Calculated properties

antifluorite Li2Te (Fm-3m) was studied in GW (G0W0@PBEsol), where its theoretical band gap equals 3.7 eV. Within HSE06@PBE, a 2D slab of SeSn (isotropic in-plane strain of +2.4%) is found to have a theoretical band gap of 1.5 eV. Sc2Ge2Te5 (P-3m1) (+1.6% biaxial strain in the (10-10) plane, other dimensions held) was studied in HSE06, where its theoretical band gap equals 1.1 eV. Within WC, HgTe (P3221) (P = 2 GPa) is found to have a theoretical band gap of 0.2 eV. Experiment gives HgTe (F-43m) at ambient pressure a band gap of 0 eV (a semimetal, at an unstated temperature). Li2O (Fm-3m) (-0.8% biaxial strain in the (111) plane) was studied in r2SCAN, where its theoretical band gap equals 5.7 eV. Experiment gives unstrained Li2O (Fm-3m) a band gap of 8.0 eV (single crystal). Within PBE, Ca2S4Sn (Ama2) is found to have a theoretical band gap of 2.4 eV. Experiment gives Ca2S4Sn (orthorhombic) a band gap of 2.32 eV. cubic BaTiO3 (Pm-3m) (on the lattice of PbTiO3) was studied in WC, where its theoretical band gap equals 1.8 eV. In experiments on unstrained BaTiO3 (Pm-3m), the band gap is 3.41 eV (thermal gap from high-temperature equilibrium conductivity (above 600 C), conductivity minimum vs PO2). Within r2SCAN, MgSnO2 (P4mm) is found to have a theoretical band gap of 2.0 eV. Within LDA, CMo2 (Pbcn) (ε_biax = +1% in the (001) plane) is found to have a theoretical band gap of 0.0 eV. Measurements on unstrained CMo2 (alpha-CMo2, orthorhombic, Pbcn) find a band gap of 0 eV (a metal, no gap). Within r²SCAN+rVV10, LiSbSe2 (I41/amd) is found to have a theoretical band gap of 0.0 eV. Within HSE06, GeSe (Fm-3m) (lattice fixed to that of SnSe) is found to have a theoretical band gap of 0.7 eV. In experiments on unstrained GeSe (Pnma), the band gap is 1.0 eV (single crystal, optical absorption). Within GW (G0W0@PBE), wurtzite MgO (P = 4.5 GPa) is found to have a theoretical band gap of 5.9 eV. Measurements on MgO (Fm-3m) at ambient pressure find a band gap of 7.7 eV (approximate). 3C-CSi (uniaxial strain ε = +2% along [110]) was studied in HSE06@PBE, where its theoretical band gap equals 2.1 eV. In experiments on unstrained CSi (3C, F-43m), the band gap is 2.2 eV (bulk). Within LDA, ferroelectric LiNbO3 (R3c) (-2% uniaxial strain along [1-100]) is found to have a theoretical band gap of 3.4 eV. In the lab, unstrained LiNbO3 (R3c) shows an optical gap of 3.8 eV (single crystal, onset of fundamental absorption, approximate). Within LDA, B2 AlCo (Pm-3m) (P = 3 GPa) is found to have a theoretical band gap of 0.0 eV. In the lab, AlCo (Pm-3m) at ambient pressure shows a band gap of 0 eV (metallic, no gap). A 2D slab of GaSe (lattice fixed to that of GaS) was studied in LDA, where its theoretical band gap equals 2.0 eV.